DFT results

With DFT-PBE, we obtain for a slab model of the (100) surface of intermetallic TaW (thickness of about 8 Å, with substitution of the outermost Ta by Nb) an average nearest-neighbor distance ⟨d_NN⟩ of 2.695 Å, a vertical height h between the lowest and highest atoms of 6.355 Å and a nearest-neighbour distance from a substitution site to the rest of the slab of 2.737 Å.
Experimentally, LiCl (Fm-3m) has a band gap of 9.4 eV (NaCl structure). With DFT-PBEsol, we obtain for rock-salt lithium chloride [Fm-3m, no. 225] a calculated VBM–CBM gap of 6.3 eV.
With DFT-r2SCAN, we obtain for a (11-20) slab of InAlPAs [R3m, no. 160] (6.1 Å thick layer) (remark: doubtful: it includes the strain energy of another functional's geometry) an E_surf of 0.8 J m⁻².
With PBE+D3(BJ), we obtain for InGa3PAs3 [Pm, no. 6] a volume per atom of 24 A^3/atom.
Calculations on a Si_As center in proustite (silver thioarsenite) (25% Si substitution) with DFT-PBE yield a calculated E_LUMO − E_HOMO of 0.245 eV.
Calculations on Sn2Ge2TeSe3 [Cm] with DFT-PBE (remark: doubtful: the cell and its end members may not have kept one structure) yield a ΔE_mix vs. Cm SnGeTe2 and Cm SnGeSe2 of 2.765 meV/atom.
Calculations on a neutral Se-on-Sb antisite in rhombohedral Sb2Se3 [R-3m] (35-atom cell, Se-rich) with SevenNet-l3i5 (machine-learned potential) (remark: doubtful: it includes the strain energy of another functional's geometry) yield a formation energy of 0.5 eV.
Calculations on a (10-10) slab of intermetallic PdNi [R-3m, no. 166] (3.8 Å thick layer) with DFT-PBEsol yield an average nearest-neighbor distance ⟨d_NN⟩ of 2.452 Å, a z_max − z_min of the slab's atomic positions of 2.778 Å and a closest atom–atom distance of 2.336 Å.
Calculations on an ultrathin sheet of Sb2Se2Te with SCAN yield a conduction band minimum below the vacuum level of 4.9 eV.
As measured, ThIr3B2 (P6/mmm) has a volume of 13.84 Å³/atom (diffraction). Calculations on ThIr3B2 (thorium iridium boride) [P6/mmm, no. 191] with PET-MAD-S 1.6 (machine-learned potential) yield a volume per atom of 14 A^3/atom.
Calculations on an ultrathin sheet of SnMgO2 (tin magnesium oxide) [Aem2, no. 39] (3-layer-thick film) with rev-vdW-DF2 yield an average nearest-neighbor distance ⟨d_NN⟩ of 2.064 Å, a vertical height h between the lowest and highest atoms of 27.94 Å and an average spacing between adjacent layers of 10.44 Å.
As measured, ZrSSe (P-3m1) has a band gap of 1.46 eV (single crystal, n-type, approximate). With HSE06@PBE, we obtain for ZrSSe [C2/m] a calculated VBM–CBM gap of 1.5 eV.
Calculations on the (10-10) surface of ScNbInC [P63mc] (5.6 Å film) with DFT-PBE yield a density of states N(E) averaged over approximately E_F ± 0.2 eV of 0.822 states/eV per atom.
With DFT-PBE, we obtain for HfWN2 [P-6m2] a density of states N(E) averaged over approximately E_F ± 0.4 eV of 0.305 states/eV per atom.
Calculations on a N_P× center in Ga4PN3 [P-43m, no. 215] (calculated in a cell of 64 atoms) with DFT-r2SCAN yield an average outward displacement of the defect's nearest neighbors of -0.239 Å and a max. displacement of host atoms of 0.239 Å.
Calculations on a V_Se× center (next to 2 Sn and 1 Ti) in a sheet of ZrTiSnSe6 (zirconium titanium tin selenide) (calculated in a cell of 27 atoms) with DFT-PBEsol yield an E_vac − E_F of 5.4 eV.